DFT results

At the RPBE level, a N-on-O substitution (next to 1 Fe) in rhombohedral La3FeO6 in R3, rhombohedral (x_N = 16.7%) shows a net spin moment of the cell of 4 μB and a largest spin moment on one atom of 3.124 μB.
At the PBE level, a (11-20) slab of rhombohedral InAlSb2 in R3m, rhombohedral (11.2 Å thick) shows an ionization potential of 4.5 eV.
According to PET-OMat-S (machine-learned potential), Br substituting for Se in defect chalcopyrite HgGa2Se4 in I-4 (1 in 20) has a substitution energy of -0.1 eV.
According to WC, monoclinic CoNiAl2 in P2_1, monoclinic has an energy of formation of -0.5 eV per atom.
At the PBE+D3(BJ) level, a (110) slab of cubic indium(III) phosphide in F-43m, cubic (6.3 Å thick) shows an electron affinity of 4.5 eV. In experiments on it, the electron affinity is 4.4 eV ((110) face, derived from the photoelectric threshold).
At the PBEsol level, a Zn-on-Al substitution (site 3 of 3) in rhombohedral Al7Te10 in R32, rhombohedral (1/14 substitution) shows a calculated widest gap near the Fermi level of 1.490 eV and a calculated gap between filled and empty levels of 0.000 eV.
According to PET-OMAD-S+D3(BJ) (machine-learned potential), rhombohedral Sb2Se2Te in R3m, rhombohedral has a volume of 26 Å³ per atom. Experimentally, Sb2Se2Te (R3m) has a volume of 28.79 Å³/atom (diffraction).
According to LDA, monoclinic In2Ga4AsSb5 in Pm, monoclinic has a density of states within about 0.4 eV of the Fermi level of 0.081 states/eV per atom.
At the PBE+D3(BJ) level, trigonal In3GaTeSe3 in P3m1, trigonal shows a lattice constant a of 4.045 Å and a lattice constant c of 16.73 Å.
At the LDA level, monoclinic calcium acetylide-II shows a calculated band gap of 1.8 eV.
According to PBE, a (100) slab of orthorhombic Ga3Al2Sb5 in Imm2, orthorhombic (8.7 Å thick) has an electron affinity of 3.8 eV.
At the PBEsol level, a Sn-on-As substitution (site 2 of 2) in orthorhombic In4PAs3 in Amm2, orthorhombic (x_Sn = 16.7%) shows a lattice constant a of 4.300 Å, a lattice constant b of 8.673 Å, a lattice constant c of 12.14 Å, a mean distance from the doped site to its 4 nearest neighbours of 2.726 Å and a change in volume per atom of 2.800 %.
At the PBE+D4 level, monoclinic CuAl7 in C2/m, monoclinic shows a density of states within about 0.4 eV of the Fermi level of 0.365 states/eV per atom.
At the PBE level, the (100) surface of Pb5Se3Te2 in C2/m (6.5 Å film) shows a mean distance to the nearest neighbour of 2.921 Å, a distance between the film's outermost nuclei of 5.563 Å and a shortest distance between two atoms of 2.722 Å.
According to PBEsol, Hg substituting for B in zinc-blende BP in F-43m (1 in 27) (remark: doubtful) has a net spin moment of the cell of 0.399 μB and a largest spin moment on one atom of 0.047 μB.
At the PBE level, orthorhombic TiGe2O6 in C222, orthorhombic shows a mean electronic relative permittivity of 2.973 and a long-wavelength refractive index (mean over directions) of 1.724.